* SnSb₂Te₄, sheet: PBEsol conduction band minimum below the vacuum level 4.3 eV
* delta-GaSe, sheet, 2 ML: PBE+D3(BJ) conduction band minimum below the vacuum level 4.0 eV; vs measured: GaSe (phase not stated): electron affinity = 3.35 eV
* ordered Hf₀.₅Zr₀.₅O₂(110) surface (I4₁/a), 5.4 Å slab: vdW-DF-cx conduction band minimum below the vacuum level 2.3 eV
* In₂GaAs₃(100) surface (I4̄m2), 6.3 Å slab: HSE06 conduction band minimum below the vacuum level 4.4 eV
* B1 MgO(001) surface, 12.6 Å slab: HSE03 conduction band minimum below the vacuum level 1.4 eV; vs measured: MgO (Fm-3m): electron affinity = 1 eV
* SnCSi(112̄0) surface (P3m1), 3.6 Å slab: HSE06 conduction band minimum below the vacuum level 3.8 eV
* TaVO₅(010) surface (P2₁/m), 9.3 Å slab: vdW-DF2 conduction band minimum below the vacuum level 5.4 eV
* GaAl₂P₃(100) surface (I4̄m2), 7.8 Å slab: r2SCAN+D3(BJ) conduction band minimum below the vacuum level 4.2 eV
* SiO₂(100) surface (Pna2₁), 5.1 Å slab: PBEsol conduction band minimum below the vacuum level 2.7 eV; vs measured: SiO2 (phase not stated): electron affinity = 0.9 eV
* Pt4SSe7 (Pm), sheet, 2 layers: r2SCAN (remark: doubtful) conduction band minimum below the vacuum level 4.6 eV
* H₂Al₂SO₃, neutral S vacancy (V_S) in a sheet, supercell size: 32 atoms: vdW-DF-C09 (remark: doubtful) conduction band minimum below the vacuum level 1.0 eV
* Lu₂Si₂O₇(110) surface (C2/m), 16.0 Å slab: BLYP conduction band minimum below the vacuum level 2.1 eV
* ordered PbS₀.₅Te₀.₅(112̄0) surface (R3̄m), 8.9 Å slab: r2SCAN conduction band minimum below the vacuum level 3.4 eV
* YNbO₄(001) surface (P2/c), 5.3 Å slab: LDA conduction band minimum below the vacuum level 3.8 eV
* wurtzite MgS(101̄0) surface (P6₃mc), 10.5 Å slab: HSE06@PBE conduction band minimum below the vacuum level 2.8 eV
* Ga₂AlPAs₂(112̄0) surface (P3m1), 6.0 Å slab: PBE conduction band minimum below the vacuum level 4.8 eV
* CuPt-ordered InP₀.₅As₀.₅(112̄0) surface (R3m), 8.5 Å slab: PBEsol conduction band minimum below the vacuum level 4.0 eV
* ordered Ge₀.₂₅Si₀.₇₅(112̄0) surface (R3m), 3.9-Å-thick slab passivated with hydrogen: PBE0@PBE conduction band minimum below the vacuum level 2.3 eV
* KGaF₄(100) surface (I4̄m2), 3.7 Å slab: PBEsol conduction band minimum below the vacuum level 3.5 eV
* ordered Ga₀.₈Al₀.₂P(100) surface (I4̄), 17.4 Å slab: PBE conduction band minimum below the vacuum level 3.4 eV
* YSc₂N₃(010) surface (C2/m), 4.9 Å slab: r2SCAN conduction band minimum below the vacuum level 2.7 eV
* diamond cubic Si(001) surface (Fd3̄m), 6.8-Å-thick slab passivated with hydrogen: LDA conduction band minimum below the vacuum level 3.8 eV
* Na₃I₂Br(112̄0) surface (P6̄m2), 8.6 Å slab: PBE+D3(BJ) conduction band minimum below the vacuum level 2.1 eV
* rock-salt CaTe (Fm-3m), (001) surface, 12.6 Å film: r2SCAN conduction band minimum below the vacuum level 2.8 eV; vs measured: CaTe (Fm-3m): electron affinity = 3.53 eV (temperature dependence of conductivity and thermionic emission)
* β-Si₃N₄(0001) surface (P6₃/m), 5.9 Å slab: PBEsol conduction band minimum below the vacuum level 4.0 eV; vs measured: Si3N4 (amorphous): electron affinity = 2 eV
* HgSO₄ (Pmn2₁), sheet, thickness 1 layer: PBE+D3(BJ) conduction band minimum below the vacuum level 5.1 eV
* ordered In₀.₅Al₀.₅N(110) surface (I4̄2d), 8.2 Å slab: LDA conduction band minimum below the vacuum level 4.5 eV
* rhombohedral Sb₂Se₃, sheet, 2 ML: HSE06+D3(BJ) (remark: doubtful: the step to a band edge, which was taken from another method's bands, may not hold here) conduction band minimum below the vacuum level 4.8 eV; vs measured: Sb2Se3 (Pnma): electron affinity = 4.15 eV
* HgGeNAs(112̄0) surface (P3m1), 3.9 Å slab: TPSS conduction band minimum below the vacuum level 3.5 eV
* Ga2SeS (P-3m1), sheet, 4 layers: PBEsol+D3(BJ) conduction band minimum below the vacuum level 3.9 eV
* YSc₄N₅(100) surface (C2/m), 13.9 Å slab: PBEsol conduction band minimum below the vacuum level 3.6 eV
* WTeO6 (R-3), (10-10) surface, 7.3 Å film: PBEsol conduction band minimum below the vacuum level 6.8 eV